Computed values

lautite (CuAsS) (Pnma); r2SCAN+rVV10; ΔE_f -0.24 eV per atom; vs observed: formation enthalpy = -64.11 kJ/mol (298 K, EMF with Cu+ solid electrolyte)
lead bromoiodide (PbIBr) (R-3m, #166); r2SCAN+rVV10; ΔE_f -0.87 eV per atom
MgBeCl4 (I-4, #82); r2SCAN+rVV10; ΔE_f -1.91 eV per atom
NeTe2 (Pmmm, #47); optB86b-vdW; ΔE_f 0.18 eV per atom
CeB2 (P6/mmm, #191); DFT-r2SCAN; ΔE_f -0.53 eV per atom
Sb4AsF15 (Ama2, #40); DFT-r2SCAN; ΔE_f -2.43 eV per atom
plumbous bromide (PbBr2) (C2/m, #12); r2SCAN+rVV10; ΔE_f -1.04 eV per atom; vs observed: PbBr2 (Pnma): formation enthalpy = -278.7 kJ/mol (standard enthalpy quoted from a thermochemical table)
Ca3Ni7B2 (R-3m, #166); DFT-r2SCAN; ΔE_f -0.32 eV per atom
AgGe2P3 (Imm2, #44); HSE06+D3; ΔE_f 0.01 eV per atom
RbNi2Se3 (R-3m, #166); r2SCAN+rVV10; ΔE_f -0.64 eV per atom
LiSr2PdH5 (P4mm, #99); DFT-r2SCAN; ΔE_f -0.57 eV per atom
K3PO2S2 (Pnma, #62); r2SCAN+rVV10; ΔE_f -1.81 eV per atom
In3AlSe5S (P31); r2SCAN+rVV10; ΔE_f -0.77 eV per atom
K2BaNb2O7 (I4/mmm); DFT-r2SCAN; ΔE_f -2.88 eV per atom
rock salt scandium(III) nitride (Fm-3m, #225); r2SCAN+rVV10; ΔE_f -2.26 eV per atom; vs observed: formation enthalpy = -284.5 kJ/mol (single crystal, 298 K)
NaAlSeS (C2/c, #15); DFT-r2SCAN; ΔE_f -1.32 eV per atom